r2SCAN run on GdPdIn [Pnma], (101) surface finished: WF = 4.02 eV
r2SCAN run on Fe4AlSi3 [P4/mmm] finished: atomic volume = 10.4 Å³/atom
HSE06+D3 run on VSCl [Pmmn] finished: maximum atomic magnetic moment μ_max = 1.75 Bohr magnetons, μ_0M = 0.40 T
r2SCAN run on FeIn8V7O32 [Fmm2] (remark: the magnetic order is undecided) finished: maximum atomic magnetic moment μ_max = 1.99 Bohr magnetons, μ_0M = 0.05 T, energy change from FM to the most stable non-FM ordering = 0.0 meV per magnetic atom
r2SCAN run on MnP-type nickel monosilicide(001) surface [Pnma], non-spin-polarized finished: WF = 4.52 eV; vs measured: NiSi (Pnma): work function 4.84 eV (approximate value)
r2SCAN run on Mg2Rh3Sn(151) surface [Cmmm] finished: specific surface energy = 1.84 J m-2
r2SCAN, an upper bound run on BaBi2O6 [P-31m] finished: ferroelectric double-well depth = 0.0 meV/atom, ferroelectric switching barrier = 0.0 meV/atom
r2SCAN run on Gd2Mo3O12 [Pba2], (110) surface (remark: perhaps lowered by a distortion) finished: specific surface energy = 0.56 J m-2
r2SCAN run on ScPt7Ge2 [I4/mmm] finished: atomic volume = 16.3 Å³/atom
r2SCAN+rVV10 run on zirconium tungstate [P2_13] finished: bulk elastic modulus = 101 GPa; vs measured: bulk modulus 75.5 GPa (alpha, cubic, single crystal, 300 K, pulse-echo ultrasound)
r2SCAN run on BaPt5Si12 [C2/m] finished: D_calc = 7.87 g/cc, E_compound − E_competing phases = 9 meV/atom, cohesion energy = 5.31 eV/atom, N(E_F) = 0.17 per eV per atom
r2SCAN run on Co7Ga3 [C2/m], B at an interstitial site (B_{i}) finished: E_bind (single B interstitial) = -0.55 eV, lattice volume expansion due to a single boron interstitial = 7.8 Å^3, change in total magnetic moment of the cell on adding one B atom = -1.03 Bohr magnetons